Calculated properties

Sr3Ni2Ga3 in C2/m
functional: r²SCAN
calculated VBM–CBM gap: 0.00 eV

NaVO2 in R-3m
functional: r²SCAN
calculated VBM–CBM gap: 0.47 eV

Zn4Fe3 in P63/m, #176
functional: r²SCAN
calculated VBM–CBM gap: 0.00 eV

SiB3 in Imma, #74
functional: DD-r²SCANH
calculated VBM–CBM gap: 2.07 eV
observed: band gap = 2.0 eV (diffuse reflectance)

ZrBa4N4 in P-1, #2
functional: HSE
calculated VBM–CBM gap: 1.80 eV

ScSbSe3 in Pnma, #62
functional: DD-RSH-CAM with spin-orbit coupling
calculated VBM–CBM gap: 1.70 eV

Zr2HfSe6 in P-3m1, #164
functional: G0W0 with spin-orbit coupling
calculated VBM–CBM gap: 1.12 eV

ZnPd2Y6 in Immm, #71
functional: GGA-PBEsol
calculated VBM–CBM gap: 0.00 eV